HSE06 predicts that CuBS2 in I-42d has a valence band complexity factor N<sub>v</sub>*K* from HSE06 of 0.9, a smallest eigenvalue of the HSE06 hole effective mass tensor of 0.71 m_e, a HSE06 hole effective mass along the heaviest direction of 0.90 m_e, a smallest HSE06-calculated vertical energy distance from the hole band to the next band near the VB edge of 0.24 eV, an assured hole Fermi surface complexity factor (HSE06) of 0.9 and an assured hole density-of-states effective mass (HSE06) of 0.78 m_e.

r²SCAN+rVV10 gives the V<sub>O</sub> (q = 0) defect in anti-ThCr2Si2-type Gd<sub>2</sub>BiO<sub>2</sub> (O-rich) an energy of formation of 6.23 eV.

r2SCAN predicts that monoclinic Zn<sub>2</sub>As<sub>2</sub>O<sub>7</sub> in C2/m, No. 12 has a V/N of 11.9 A^3/atom. In the lab, Zn2As2O7 (C2/c) shows a volume of 12.13 Å³/atom (240 K, diffraction).

r2SCAN gives rhombohedral Ti<sub>8</sub>C<sub>4</sub>N in R-3m, No. 166 (remark: −1.50 eV on another face) an E<sub>ad</sub> of H using r²SCAN of -1.208 eV.

r²SCANh predicts that monoclinic Zn<sub>8</sub>TiSn<sub>15</sub>O<sub>40</sub> in Cm, No. 8 has an E<sub>f</sub> of -1.80 eV per atom.

r2SCAN gives KYGeS₄ in P2₁ a V/N of 25.6 A^3/atom.

r²SCAN+U gives inverse trirutile Mn<sub>2</sub>TeO<sub>6</sub> in P4<sub>2</sub>/mnm, No. 136 an E<sub>f</sub> of -1.66 eV per atom.

r2SCAN gives orthorhombic Ba<sub>2</sub>Pt<sub>10</sub>H in Cmm2, No. 35 an E<sub>f</sub> of -0.52 eV per atom.

r2SCAN predicts that the monoclinic Cs<sub>3</sub>BAs<sub>2</sub> (010) surface in C2/c, No. 15 has an E<sub>surf</sub> of 0.19 J m-2.

RPBE gives the hexagonal HoMn<sub>6</sub>Ge<sub>6</sub> (0001) surface in P6/mmm, No. 191 (slab: large) a DFT (RPBE) adsorption energy for N* of -0.71 eV, a DFT (RPBE) adsorption energy for O* of -0.71 eV and a RPBE adsorption energy of N relative to that of O of -0.008 eV.

r2SCAN predicts that the monoclinic CuGe<sub>2</sub>As<sub>3</sub> (001) surface in Cc, No. 9 has an E<sub>ad</sub> of H using r²SCAN of -0.56 eV, an adsorption energy of CH<sub>3</sub> calculated with the r²SCAN functional of -0.11 eV and an E<sub>ads</sub>(H) − E<sub>ads</sub>(CH<sub>3</sub>) (r²SCAN) of -0.45 eV.

r2SCAN gives rhombohedral ZnAl<sub>4</sub>As<sub>4</sub>Se in R3m, No. 160 a V/N of 22.9 A^3/atom.